## GeSi4C5 [R3m]
PBEsol+D3 results
formation energy from the elements: -0.12 eV atom⁻¹

## bismuth oxide [R3̄c]
SevenNet-0 (machine-learned potential) results
remark: without LO-TO splitting
highest-frequency Γ mode without LO–TO splitting: 478 cm⁻¹

## In2AlGaSb4 [P3m1]
PET-OMAD-S (machine-learned potential) results
average volume per atom: 31.6 Å³/atom

## AlYN₂ [P3m1]
DFT (PBEsol) results
lowest ω_opt(Γ) (< 0 if imaginary): 59.07 cm⁻¹

## SnGe₃Te₄ [Cm]
PET-OMat-S (machine-learned potential) results
average volume per atom: 29.7 Å³/atom

## ZnMgO₂ [Cm]
PBE0@PBE results
theoretical bandgap: 4.44 eV
lab value: ZnMgO2 (alloy, P63mc): band gap 4.5 eV (film)

## SnMoS₄ [P6̄m2]
r²SCAN+rVV10 results
theoretical minimum direct band gap: 1.217 eV

## Al₃In₃N₄Sb₂ [P3m1]
rev-vdW-DF2 results
formation energy from the elements: -0.59 eV atom⁻¹

## Zr2Al [I4/mcm], -0.5% biaxial strain in the (001) plane
r2SCAN meta-GGA results
perpendicular strain ε⊥ along the (001) normal: 0.480 %

## ScN [Fm-3m]
DFT-LDA results
volumetric mass density: 4.530 g/cm3
mean nearest-neighbour distance: 2.211 Å
length of lattice vector a: 4.422 Å
average Sc-site bond length (6 nearest neighbors): 2.211 Å
lab value: density 4.21 g/cm³ (cubic, theoretical (fully dense) density), a = 4.501 Å (rock-salt, relaxed)

## Ni₃Fe₃O₈ [Imm2], -0.8% uniaxial strain parallel to [001]
MACE-MPA-0 (machine-learned potential) results
average volume per atom: 11.0 Å³/atom

## Rh2Au2CSe [P4mm]
rev-vdW-DF2 results
formation energy from the elements: 0.66 eV atom⁻¹

## GeSiN₂O [Cm], -1% uniaxial strain parallel to [100]
PET-OMat-S (machine-learned potential) results
average volume per atom: 13.0 Å³/atom

## Ti₂SrCaO₆ [Amm2]
HSE06 hybrid DFT results
theoretical bandgap: 3.53 eV

## HgZn3Se2Te2 [Pmm2]
DFT (PBEsol) results
longest Zn bond length in the first coordination shell: 2.611 Å

## C14 Laves phase Ru₂Zr, under 4.5 GPa
r2SCAN meta-GGA results
average DOS within approximately ±0.4 eV of the Fermi level: 0.948 states/eV per atom

## TiZr₅N₆ [Pmmm]
DFT (PBE) results
remark: doubtful: it includes the strain energy of another functional's geometry
formation energy from the elements: -1.73 eV atom⁻¹

## InGa3S4 [P3m1], -3% uniaxial strain along [1-100]
PBE+D3(BJ) results
length of lattice vector a: 3.594 Å
cell parameter along the c axis: 15.69 Å
volumetric mass density: 4.197 g/cm3
mean nearest-neighbour distance: 2.381 Å
minimum first-shell coordination distance d_min of Ga: 2.347 Å
longest Ga bond length in the first coordination shell: 2.616 Å

## TaSbO₅ [Pm], +2.4% uniaxial strain parallel to [010]
DFT (PBE) results
length of lattice vector a: 3.887 Å
b: 3.955 Å
cell parameter along the c axis: 6.852 Å
volumetric mass density: 6.290 g/cm3
mean nearest-neighbour distance: 1.958 Å
minimum first-shell coordination distance d_min of Sb: 1.961 Å

## VCoSi [F-43m]
DFT (PBE) results
formation energy from the elements: -0.55 eV atom⁻¹

## wurtzite BeTe [P63mc], +1.5% uniaxial strain along [11-20]
GFN1-xTB (tight binding) results
average volume per atom: 21.6 Å³/atom

## NbTaAl₂O₈ [P2]
DFT (PBEsol) results
volumetric mass density: 6.282 g/cm3
mean nearest-neighbour distance: 1.896 Å
length of lattice vector a: 4.534 Å
b: 5.450 Å
cell parameter along the c axis: 4.878 Å
β angle of the conventional unit cell: 91.58 deg

## VHfO₄ [P4̄2₁m], (100)-layered antiferromagnetic order
DFT (PBEsol) results
magnetic moment per atom: 0.00 Bohr magnetons per atom

## calcium iodide, 2D slab
r2SCAN meta-GGA results
reciprocal of the direction-averaged inverse hole effective mass: 0.613 m_0